Computed values

Within r²SCAN, Ti₆Ni₂N (110) in C2/m, #12 (11.4-Å-thick slab) is found to have an average nearest-neighbor distance ⟨dNN⟩ of 2.189 Å, a separation of the film's two opposite outermost atomic planes of 10.54 Å and a shortest nearest-neighbor distance of 1.906 Å.

Within PBEsol, a hafnium-on-yttrium substitution (site 3 of 4) in Y₄CuSn₈ in Pmm2, #25 (1 out of 8) is found to have a substitutional energy of 1.25 eV.

Within HSE06, Au₄AgSn (100) in C2/m, #12 (9.6-Å-thick slab) (remark: doubtful: it includes the strain energy of another functional's geometry) is found to have a surface energy γ of 0.65 J/m^2.

Neutral oxygen at an interstitial site in Ca₂PbI₆ in P3̄1m, #162 (pure-element reservoirs, 27-atom supercell) was studied in HSE06+D3(BJ) (remark: doubtful: it includes the strain energy of another functional's geometry), where its formation energy E_f equals -0.40 eV.

Ba₃Pt₇Sn₂ in C2/m, #12 was studied in HSE06, where its mean density of states in a window of roughly ±0.4 eV centred on EF equals 0.312 states/eV per atom.

Within HSE06, Tl₂ZnSiTe₄ (100) in I4̄2m, #121 (8.3-Å-thick slab) is found to have an average nearest-neighbor distance ⟨dNN⟩ of 2.762 Å, a separation of the film's two opposite outermost atomic planes of 7.085 Å and a shortest nearest-neighbor distance of 2.504 Å.

Pb substituting for Si in FeSi in Pm-3m (1 in 16) was studied in r2SCAN+SOC, where its substitutional energy equals 5.62 eV.

Ni₇In₃ (100) in C2/m, #12 (6.5-Å-thick slab) was studied in OFR2, where its vacuum work function equals 4.20 eV.

Ta₃W₂Mo₂ (010) in P1̄, #2 (17.9-Å-thick slab) was studied in HSE06 (remark: doubtful: it includes the strain energy of another functional's geometry), where its surface energy γ equals 3.61 J/m^2.

Br substituting for O in Ti3SiO in Cmcm (1 in 6) was studied in HSE06 (remark: doubtful: it includes the strain energy of another functional's geometry), where its substitutional energy equals 7.30 eV.

MgRu₂Ge₂ (100) in I4/mmm, #139 (4.2-Å-thick slab) was studied in r²SCAN (remark: doubtful), where its mean density of states in a window of roughly ±0.2 eV centred on EF equals 1.058 states/eV per atom.

Within PBEsol, Ru₂CoNi₂Al₅ (110) in P4mm, #99 (4.2-Å-thick slab) is found to have a mean density of states in a window of roughly ±0.2 eV centred on EF of 1.052 states/eV per atom.

Within r²SCAN, the (100) surface of CoPd3 in I4/mmm (5.7 Å film) (remark: doubtful: it includes the strain energy of another functional's geometry) is found to have a surface energy γ of 1.64 J/m^2.

A two-dimensional structure of tantalum diselenide in R3̄m, #166 (layer number N = 1) was studied in rVV10, where its mean density of states in a window of roughly ±0.2 eV centred on EF equals 0.627 states/eV per atom.

A zirconium-on-titanium substitution in B19 TiPt (doped with 25% zirconium) was studied in SCAN, where its mean density of states in a window of roughly ±0.4 eV centred on EF equals 0.776 states/eV per atom.

Within r2SCAN+SOC, HfTa₄Nb₅ (101) in P4/mmm, #123 (12.9-Å-thick slab) (remark: doubtful: it includes the strain energy of another functional's geometry) is found to have a surface energy γ of 2.41 J/m^2.

In₂Al₅GaSb₂As₆ in Fmm2, #42 was studied in mBEEF (remark: doubtful), where its electron effective mass m* equals 0.11 m_0.

MgAuAg3 in Cmcm was studied in r²SCAN, where its mean density of states in a window of roughly ±0.2 eV centred on EF equals 0.286 states/eV per atom.

Within PET-MAD-S 1.6+D3(BJ) (machine-learned potential), W₂S₂TeSe in Imm2, #44 is found to have an enthalpy of formation of -0.65 eV atom⁻¹.

Within N12, Ta₃VPt₈Ni₄ in I222, #23 is found to have a magnetic moment per atom of 0.02 μ_B/atom.

Within r²SCAN, diyttrium carbide (112̄0) in P3̄m1, #164 (3.5-Å-thick slab) is found to have a vacuum work function of 2.40 eV. In experiments on Y2C (R-3m), the work function is 2.9 eV (polycrystal, photoelectron spectroscopy).

Within rev-vdW-DF2, ZrNi₂Te₃ in P2₁/m, #11 is found to have a cell volume per atom of 23.5 A^3/atom.

A neutral Cs vacancy (next to 2 H) in Cs4TeHI in I4mm (35-atom cell) was studied in r2SCAN+D3(BJ)-ATM, where its total spin magnetic moment of the cell equals 1 μB and its largest on-site spin moment equals 0.174 μB.

A manganese-on-nickel substitution (site 1 of 5) in TaNi₁₄Ga in P4/mmm, #123 (1 out of 28) was studied in PET-OMat-S (machine-learned potential), where its substitutional energy equals -0.70 eV.